Simulation summary

MACE-MPA-0 (machine-learned potential) gives NaFeSn2O6 (space group C2/c) (-0.8% biaxial strain in the (001) plane) (remark: not the ground state) a volume of 14.3 Å³ per atom.
DFT-r2SCAN predicts that NbRhCoAg (space group Pmmm) (+1% biaxial strain in the (001) plane) has a volume of 14.5 Å³ per atom.
PET-OMAD-S (machine-learned potential) predicts that GaScBN3 (space group P3m1) has a volume of 10.5 Å³ per atom.
DFT-PBE gives Sb (space group P4/mmm) a volume of 30.1 Å³ per atom. Experiment gives Sb (R-3m) a volume of 29.96 Å³/atom (4 K, diffraction).
DFT-PBEsol gives In6AlAs7 (space group #119) (-4.5% uniaxial deformation along [110]) a volume of 27.0 Å³ per atom.
PET-OMAD-S (machine-learned potential) gives Ru2IrPdSi8 (space group #160) (at a pressure of 6 GPa) a volume of 14.6 Å³ per atom.
PET-MAD-S 1.6 (machine-learned potential) gives carbon dioxide (CO2) (space group #136) (at a pressure of 4.5 GPa) a volume of 9.0 Å³ per atom. In the lab, CO2 (Pa-3) at ambient pressure shows a volume of 14.82 Å³/atom (150 K, diffraction).
MACE-MPA-0 (machine-learned potential) gives InSe (space group I4/mcm) (-3% uniaxial strain along [001]) a volume of 29.0 Å³ per atom.
DFT-PBEsol gives ZrNbCN (space group #160) a volume of 11.5 Å³ per atom.
DFT-PBEsol gives In3GaP2As2 (space group Cm) (+4.5% biaxial strain in the (001) plane) a volume of 26.6 Å³ per atom.
PBE+D3(BJ) gives W2S3Se (space group #8) (-0.5% uniaxial deformation along [010]) a volume of 17.9 Å³ per atom.
PET-MAD-S 1.6 (machine-learned potential) gives HfZr2Ta3N6 (space group #25) (-1% (010) biaxial strain) a volume of 11.2 Å³ per atom.
rev-vdW-DF2 predicts that PtPdSe4 (space group #14) (+1% (001) biaxial strain) has a volume of 22.6 Å³ per atom.
SevenNet-0 (machine-learned potential) gives LaCdGa (space group #187) a volume of 25.5 Å³ per atom.
r²SCAN+D3(BJ)-ATM predicts that potassium fluoride (KF) (space group #225) (-1% uniaxial deformation along [001]) has a volume of 18.4 Å³ per atom. In experiments on unstrained KF (Fm-3m), the volume is 19.11 Å³/atom (diffraction).
PET-OMat-S (machine-learned potential) gives PbSiC2 (space group #156) (-1.5% (10-10) biaxial strain) a volume of 14.1 Å³ per atom.